First-principles data

tetragonal Mn2Co4Al3In3 (space group #139) was studied in hybrid DFT (HSE06) (remark: doubtful), where its atomic volume equals 15.5 A^3/atom.

Within rVV10, MnFeO2 (space group P4/mmm) is found to have an atomic volume of 11.7 A^3/atom.

Experimentally, CuAlSe2 (I-42d) has a volume of 21.54 Å³/atom (diffraction). trigonal copper aluminium diselenide (CuAlSe2) (space group #156) was studied in DFT (PBEsol), where its atomic volume equals 21.6 A^3/atom.

Within DFT (PBEsol), orthorhombic FeIrSi8 (space group #65) is found to have an atomic volume of 14.8 A^3/atom.